First-principles data

Q: What does PBEsol give for PbSi7C3Ge5 (R3m, No. 160)?
A: The mean atomic volume is 18 Å³ per atom.

Q: What does SevenNet-0 (machine-learned potential) give for MnBaO3 (P-3m1, No. 164) (remark: not the ground state)?
A: The mean atomic volume is 13 Å³ per atom.
Experiment gives MnBaO3 (P63/mmc) a volume of 13.54 Å³/atom (diffraction).

Q: What does r²SCAN+D3(BJ) give for Cu2As2O2SSe (P4mm, No. 99)?
A: The mean atomic volume is 14 Å³ per atom.

Q: What does PET-OMat-S (machine-learned potential) give for HfSb (Fm-3m, No. 225)?
A: The mean atomic volume is 25 Å³ per atom.

Task: estimate the PET-OMat-S (machine-learned potential) result for In2Co3 (P-3m1, No. 164).
Answer: mean atomic volume 16 Å³ per atom

Q: What does PET-OMat-S (machine-learned potential) give for LuPt2Al2 (P4/nmm)?
A: The mean atomic volume is 18 Å³ per atom.

Task: estimate the rev-vdW-DF2 result for Pt2S2SeTe (P21/m).
Answer: mean atomic volume 21 Å³ per atom

Task: estimate the SevenNet-l3i5 (machine-learned potential) result for Zn2Hg2S3Te (Cm, No. 8).
Answer: mean atomic volume 26 Å³ per atom